| crystal | symmetry | case | experiment | theory | mean atomic volume [Å³ per atom] |
|---|---|---|---|---|---|
| Ca3PN | Pm-3m | - | volume 21.16 Å³/atom (diffraction) | PBE | 21.0 |
| Ag1 C1 Ti2 | No. 194 | - | - | r2SCAN | 14.1 |
| B2 K1 Li1 O4 | No. 4 | - | - | HSE06 | 13.2 |
| Ni2PdCl6 | P21/m | - | - | r2SCAN+rVV10 | 20.4 |
| Be3 Si1 Ti2 | No. 194 | - | - | r2SCAN | 11.5 |
| CsPaTe3 | I4/mcm | - | - | r2SCAN+rVV10 | 41.3 |
| TiFeAs | Pnma | no spin | - | r2SCAN+rVV10 | 13.2 |
| ScZrF6 | R-3m | - | - | r2SCAN | 17.4 |
| B1 Cs1 F6 Rb2 | No. 115 | - | - | r2SCAN | 21.8 |
| Bi1 Ni1 O3 | No. 161 | - | - | r2SCAN+U | 11.6 |
| MgPd2Al2 | P-3m1 | - | - | r2SCAN | 16.7 |
| K1 Ni1 O5 P1 | No. 33 | - | - | r2SCAN+U | 12.6 |